PtRuSc2 [P4/mmm] (+2% biaxial strain in the (100) plane) was studied in PET-OMAD-S (machine-learned potential), where its mean atomic volume equals 17 Å³/atom.
LaO4Ta [I41/a] was studied in SevenNet-l3i5+D3(BJ) (machine-learned potential), where its mean atomic volume equals 14 Å³/atom. In the lab, LaO4Ta (Cmc21) shows a volume of 13.63 Å³/atom (diffraction).
As6B7N [I-4m2] was studied in PET-OMat-S (machine-learned potential), where its mean atomic volume equals 13 Å³/atom.
Within WC, NiPtW [I4mm] is found to have a mean atomic volume of 14 Å³/atom.